Pb5Au2 (space group R-3m, rhombohedral) | r²SCAN | density of states within about 0.2 eV of the Fermi level 0.517 states/eV per atom
Nb2VCr2N5 (space group P-1, triclinic), C2/m order | r²SCAN | net moment 0.64 μB/atom
Y3ScGeBiS2 (space group Pm) | optB88-vdW | energy of formation -1.60 eV/atom
Sc3PtGa5 (space group P-62m) | SCAN+rVV10 | volume 17.0 Å³/atom
C14H12N2O4 (space group P-1, triclinic) | r²SCAN+D3(BJ) (remark: doubtful) | mean electron mass 3.04 m_e
Zr2N2O (space group I4/mmm), +3% biaxial strain in the (100) plane, other dimensions held | PBEsol | calculated smallest direct gap 1.805 eV
GaSeTe (space group P1) | PBEsol (remark: without LO-TO splitting) | top optical phonon 240 cm-1
Ti2WVC4 (space group R-3m, rhombohedral) | LDA (VWN) | density of states within about 0.2 eV of the Fermi level 0.392 states/eV per atom
Hg4Mg3Se2Te5 (space group R3m, rhombohedral), on the lattice of Cd3Hg4Se2Te5 | r²SCAN | mean distance to the nearest neighbour 2.766 Å | mean distance from the Mg site to its 4 nearest neighbours 2.748 Å
CuAu I, -3% biaxial strain in the (100) plane | optB88-vdW | density of states within about 0.2 eV of the Fermi level 0.281 states/eV per atom | mean Fermi velocity 11.37 10⁵ m/s | mean in-plane stress, positive in tension -1.270 GPa
AgCu2Al5 (space group Cm) | SOGGA | density of states within about 0.2 eV of the Fermi level 0.293 states/eV per atom
Ag2ZnAl2S5 (space group Cm) | PET-MAD-S 1.6 (machine-learned potential) (remark: without LO-TO splitting) | top optical phonon 475 cm-1
Sn4PdRhBa2 (space group Amm2, orthorhombic) | SevenNet-0 (machine-learned potential) | volume 27.7 Å³/atom
Zr2CoNiBi2 (space group P-4m2) | r²SCAN | lattice constant a 4.393 Å | lattice constant c 6.210 Å | density 9.951 g/cm³ | mean distance to the nearest neighbour 2.668 Å
LuI3 (space group P6_3/m, hexagonal), +5.4% shear strain between [0001] and [11-20] | PBEsol+D3(BJ) | calculated smallest direct gap 2.334 eV; vs lab value: unstrained LuI3 (R-3): band gap = 4.2 eV
CdPb3Se4 (space group P4/mmm, tetragonal) | MS2 | density of states within about 0.2 eV of the Fermi level 0.014 states/eV per atom
In4Au3Co (space group P-3m1, trigonal) | HSE12s+SOC | calculated band gap 0.00 eV
C6H15Cl3CuN2O (space group Pna21), at 1 GPa | rVV10 | longest distance from O to its first shell of neighbours 1.001 Å | change in volume -4.370 %
Al8Ni2PtIrCo4 (space group Fmm2, orthorhombic) | MACE-MPA-0 (machine-learned potential) | shear modulus (Hill average) 79.30 GPa | Young's modulus (Hill average) 209.1 GPa | Poisson's ratio (Hill average) 0.319 | longitudinal speed of sound in a polycrystal 6.105 km/s | transverse speed of sound in a polycrystal 3.151 km/s | elastic Debye temperature 453.4 K
CdAgSbS4 (space group I-4, tetragonal), on the lattice of AgCdPS4 | PBEsol | shear modulus (Hill average) 10.13 GPa | Young's modulus (Hill average) 27.68 GPa | elastic constant C11 49.09 GPa | elastic constant C12 22.44 GPa | elastic constant C13 32.59 GPa
Hg2SeTe (space group R3m) | OFR2 | calculated band gap 0.00 eV
SbInF6 (space group R-3) | GAM (remark: doubtful: it relaxed to a cell whose proportions differ from the given one's by over 8%) | elastic constant C13 13.12 GPa | elastic constant C33 42.50 GPa | elastic constant C44 25.07 GPa | Poisson's ratio (Hill average) 0.079 | longitudinal speed of sound in a polycrystal 2.879 km/s | transverse speed of sound in a polycrystal 1.947 km/s
NiMnSc2 (space group P4/mmm, tetragonal) | r²SCAN | net moment 0.86 μB/atom
α-cristobalite GeO2 (space group P4_12_12, tetragonal), -2.4% uniaxial strain along [110], other dimensions held | B3PW91 | calculated smallest direct gap 5.574 eV; vs lab value: unstrained GeO2 (rutile, P42/mnm): band gap = 4.68 eV (10 K, optical absorption)